Calculated properties

With MACE-MPA-0 (machine-learned potential), we obtain for CuInGaO₄ [Imma, orthorhombic] a volume of 12.0 A^3/atom.
Calculations on ordered AlSe₀.₇₅S₀.₂₅ [P3m1, trigonal] (ε_biax = +3% in the (0001) plane) with MACE-MPA-0+D3(BJ) (machine-learned potential) yield a volume of 24.6 A^3/atom.
With PBEsol, we obtain for Sr₂TiSnO₆ [Fm3̄m, cubic] (ε_biax = -1% in the (001) plane) a volume of 12.4 A^3/atom.
Calculations on MoReS₂Te₂ [Imm2, orthorhombic] with PET-OMAD-S (machine-learned potential) yield a volume of 21.4 A^3/atom.
With PET-MAD-S 1.6 (machine-learned potential), we obtain for SrSnSe₂ [P4/mmm, tetragonal] a volume of 29.1 A^3/atom.
Calculations on WSn3O8 [Pmmm] (+0.5% biaxial strain in the (100) plane) with PET-OMAD-S (machine-learned potential) yield a volume of 12.2 A^3/atom.
Calculations on Y₆ScInN₈ [P2/m, monoclinic] with PET-OMat-S (machine-learned potential) yield a volume of 14.1 A^3/atom.
Calculations on La₂CrO₆ [I4̄2m, tetragonal] with PBEsol yield a volume of 15.4 A^3/atom. Experimentally, La2CrO6 (C2/c) has a volume of 14.26 Å³/atom (diffraction).
Calculations on CuZnS₂ [P4̄m2, tetragonal] (ε_biax = +1% in the (110) plane) with PBE yield a volume of 19.1 A^3/atom.
With GFN1-xTB (tight binding), we obtain for Nb2Se3 [P21/m] (-1% biaxial strain in the (001) plane) a volume of 18.0 A^3/atom. As measured, unstrained Nb2Se3 (P21/m) has a volume of 20.02 Å³/atom (diffraction).
Calculations on ScInN2 [P4/mmm] (+2.4% uniaxial strain along [110]) with PET-OMat-S (machine-learned potential) yield a volume of 12.5 A^3/atom.
Calculations on GeSiCSn [P3m1] with PBEsol yield a volume of 18.4 A^3/atom.
Calculations on LuZnSn [Ima2] with SevenNet-0 (machine-learned potential) (remark: doubtful: it relaxed to a cell whose proportions differ from the given one's by over 8%) yield a volume of 22.2 A^3/atom.
With optB88-vdW, we obtain for NaCl-type ZrP (under 5 GPa) a volume of 18.1 A^3/atom. Experimentally, ZrP (Fm-3m) at ambient pressure has a volume of 18.30 Å³/atom (diffraction).
With PBE, we obtain for BaNiSnTe₄ [I4̄, tetragonal] a volume of 32.2 A^3/atom.
Calculations on PdFe [P6̄m2, hexagonal] with PBEsol yield a volume of 13.3 A^3/atom.